Computed values

formula & space group & case & measured & functional & remark & result \\
\hline
Cl1 I1 Rb1 & P$\bar{1}$ & - & - & PBEsol & - & calculated band gap 1.93 eV \\
4H-germanium & P6$_{3}$/mmc & - & - & GW (G0W0@HSE06) & - & calculated band gap 0.79 eV \\
Ag1 Ga1 Zr4 & I422 & - & - & PET-OMat-S (machine-learned potential) & - & energy of formation -0.21 eV per atom \\
Al3 Cu2 Pd1 & P4/mmm & - & - & WC & - & volume 13.5 Å³ per atom \\
As1 H1 K1 Na1 & P3m1 & - & - & HISS & - & elastic Debye temperature 217.3 K \\
lithium peroxide & C2/m & - & LiO (P63/mmc): volume 8.37 Å³/atom (diffraction) & PBEsol+D3 & - & volume 8.6 Å³ per atom \\
La1 O4 Pt1 & P$\bar{1}$ & - & - & PBEsol & - & volume 14.1 Å³ per atom \\
ordered LiIn$_{0.5}$Al$_{0.5}$Se$_{0.5}$S$_{1.5}$ & P1 & - & - & HSE06 & doubtful: it includes the strain energy of another functional's geometry & energy of mixing from Li2InAlSe4 and Li2InAlS4 in the I-4 structure 3.256 meV/atom \\
Cr4 Ru1 & I4/m & - & - & PBEsol & - & calculated band gap 0.00 eV \\
Ag1 Cu1 V3 & Cmcm & - & - & rev-vdW-DF2 & - & density of states within about 0.4 eV of the Fermi level 0.846 states/eV per atom \\
Bi1 O6 Sb1 Sr2 & R$\bar{3}$ & - & - & PBEsol & without LO-TO splitting & top optical phonon 655 cm⁻¹ \\
Cu4 In1 Sc1 & F$\bar{4}$3m & [001] axis strained by +2.4%, remaining dimensions unchanged & - & HSE06 & - & lowest optical phonon at the zone centre (negative if imaginary) 96.94 cm⁻¹ \\
ordered In$_{0.5}$Al$_{0.5}$As$_{0.5}$Sb$_{0.5}$ & Pmm2 & under 2 GPa pressure & - & AM05 & - & volume 27.7 Å³ per atom \\
Ba2RuZnO6 & Fm-3m & +2% uniaxial strain along [111], other dimensions held & - & r2SCAN & not the ground state & calculated band gap 0.00 eV \\
Ga1 In1 Te1 & P3m1 & - & - & vdW-DF3-opt2 & - & density of states within about 0.2 eV of the Fermi level 0.261 states/eV per atom; mean Fermi velocity 7.241 10⁵ m/s \\
Cu4 Si1 & I4/m & +0.75% uniaxial strain parallel to [001] & - & PET-MAD-S 1.6 (machine-learned potential) & - & volume 11.6 Å³ per atom \\